{"compound": "In3GaTe2Se2", "space_group": "P3m1", "system": "+0.5% uniaxial strain along [1-100]", "method": "PBE+D3(BJ)", "calculated lowest direct bandgap [eV]": 0.149}
{"compound": "SrTiO₃ (strontium titanate)", "space_group": "Amm2", "system": "on the lattice of BaTiO3", "method": "HSEsol", "calculated lowest direct bandgap [eV]": 4.511, "experiment": "unstrained SrTiO3 (Pm-3m): smallest direct gap = 3.85 eV (spectroscopic ellipsometry at room temperature)"}
{"compound": "Cd₆SeSTe₄", "space_group": "P3", "method": "DFT (r2SCAN)", "calculated lowest direct bandgap [eV]": 0.858}
{"compound": "BN (boron nitride)", "space_group": "Fmm2", "method": "DFT (PBE)", "calculated lowest direct bandgap [eV]": 4.488, "experiment": "BN (hexagonal (layered), P63/mmc): smallest direct gap = 6.42 eV (film, 300 K, photocurrent excitation spectroscopy)"}